{"formula": "KNaCr2Se4", "sg": "C2/m", "case": "spins alternating (010) planes", "xc": "vdW-DF-cx", "theoretical energy band gap [eV]": 0.79}
{"formula": "CsCl-type RuSi", "sg": "Pm-3m", "xc": "LDA", "cell volume per atom [Å³ per atom]": 12.2}
{"formula": "orthorhombic Ba3ZrTi2O9", "sg": "Cmm2, No. 35", "case": "+1.6% (100) biaxial strain, out-of-plane dimension fixed", "xc": "r²SCAN", "strain-induced change in total energy [meV per atom]": 6.427, "half-trace of the in-plane stress tensor (compression negative) [GPa]": 4.950}
{"formula": "orthorhombic Cs2MnTe2", "sg": "Ibam, No. 72", "case": "-4.5% [010] uniaxial strain, lateral dimensions fixed", "xc": "r²SCAN", "total magnetic moment per atom [Bohr magnetons per atom]": 1.00}
{"formula": "wurtzite MgTe", "sg": "P63mc", "xc": "PW91", "theoretical smallest direct gap [eV]": 2.373, "experimental value": "band gap = 3.49 eV (β, wurtzite, direct)"}
{"formula": "trigonal ordered Mg0.5Zn0.5O", "sg": "P3m1, No. 156", "case": "at p = 6 GPa", "xc": "PBEsol", "remark": "without LO-TO splitting", "highest optical phonon frequency at Γ [1/cm]": 578}
{"formula": "orthorhombic LiEuRh", "sg": "Pnma, No. 62", "xc": "PBE+U", "E_f [eV per atom]": -0.16}
{"formula": "orthorhombic ZrSe2", "sg": "Pca21, No. 29", "xc": "LDA", "remark": "doubtful: it includes the strain energy of another functional's geometry", "E_f [eV per atom]": -1.25}
{"formula": "tetragonal Li2SrSnS4", "sg": "I-42m, No. 121", "case": "uniaxially strained by -1.2% along [100]", "xc": "PBEsol", "hole effective mass (harmonic mean over directions) [m_0]": 0.791, "strain-induced change in total energy [meV per atom]": 0.669, "uniaxial stress σ (positive in tension) [GPa]": -0.825}
{"formula": "hexagonal CsTiBr3", "sg": "P63/mmc, No. 194", "case": "+1% (0001) biaxial strain", "xc": "PBEsol", "remark": "doubtful: the k-mesh, or the interpolation on it, may be too coarse", "total magnetic moment per atom [Bohr magnetons per atom]": 0.28}
{"formula": "Sb2SeTe2", "case": "ultrathin sheet, uniaxially strained by +1% along a shortest lattice vector", "xc": "PBEsol", "theoretical smallest direct gap [eV]": 0.803}
{"formula": "hexagonal ordered Rb0.5Li0.5Se", "sg": "P63/mmc, No. 194", "xc": "PET-OMat-S (machine-learned potential)", "cell volume per atom [Å³ per atom]": 29.9}
{"formula": "cubic GeTe", "xc": "r²SCAN", "ρ [g/cm³]": 6.242, "mean NN distance [Å]": 2.986, "lattice parameter a [Å]": 5.973, "Te-site bond length averaged over the 6 nearest neighbours [Å]": 2.986, "experimental value": "density = 6.14 g/cm³ (halite), a = 6 Å (cubic rock-salt)"}
{"formula": "tetragonal ordered Mg0.2Cd0.8S", "sg": "I-4m2, No. 119", "xc": "PBEsol", "hole effective mass (harmonic mean over directions) [m_0]": 0.371}
{"formula": "monoclinic ordered ZnS0.75Te0.25", "sg": "Cm, No. 8", "case": "-1% (001) biaxial strain", "xc": "r²SCAN", "theoretical smallest direct gap [eV]": 1.356}
{"formula": "erniggliite (Tl2As2SnS6)", "case": "+2.4% (0001) biaxial strain", "xc": "GLLB-SC", "theoretical smallest direct gap [eV]": 1.639, "experimental value": "unstrained Tl2As2SnS6 (P-3): optical gap = 1.68 eV (at an unstated temperature, by diffuse reflectance)"}
{"formula": "hexagonal MnNiP", "sg": "P-62m, No. 189", "xc": "rSCAN", "total magnetic moment per atom [Bohr magnetons per atom]": 0.93}
{"formula": "cubic AuBr", "sg": "Fm-3m, No. 225", "xc": "r²SCAN", "ρ [g/cm³]": 9.674, "mean NN distance [Å]": 2.875, "lattice parameter a [Å]": 5.750, "Au-site bond length averaged over the 6 nearest neighbours [Å]": 2.875, "experimental value": "AuBr (phase not stated): density = 7.9 g/cm³"}
{"formula": "BiSbTe3", "case": "sheet", "xc": "PBE0@PBE", "theoretical smallest direct gap [eV]": 1.960}
{"formula": "L12 Pt3Ga", "xc": "PBE", "remark": "doubtful", "density of states N(E) averaged over approximately EF ± 0.2 eV [states/eV per atom]": 0.633}
{"formula": "trigonal HfNbN2", "sg": "P-3m1, No. 164", "xc": "PBEsol", "E_f [eV per atom]": -1.63}
{"formula": "orthorhombic ordered Sn0.75Ge0.25O2", "sg": "Pmmm, No. 47", "xc": "rigid-ion Morse (force field)", "total energy with respect to the Immm-ordered phase [meV per atom]": 11.74}
{"formula": "monoclinic CuGaI4", "sg": "P2/m, No. 10", "case": "at p = 6 GPa", "xc": "PET-OMat-S+D3(BJ) (machine-learned potential)", "cell volume per atom [Å³ per atom]": 25.7, "experimental value": "CuGaI4 (I-4) at ambient pressure: volume = 35.91 Å³/atom (diffraction)"}
{"formula": "rock-salt PbTe", "case": "uniaxially strained by -2.4% along [001]", "xc": "CHGNet 0.3.0 (machine-learned potential)", "remark": "without LO-TO splitting", "highest optical phonon frequency at Γ [1/cm]": 47, "experimental value": "unstrained PbTe (rocksalt, Fm-3m): highest zone-centre phonon = 31.46 cm⁻¹ (296 K, inelastic neutron scattering)"}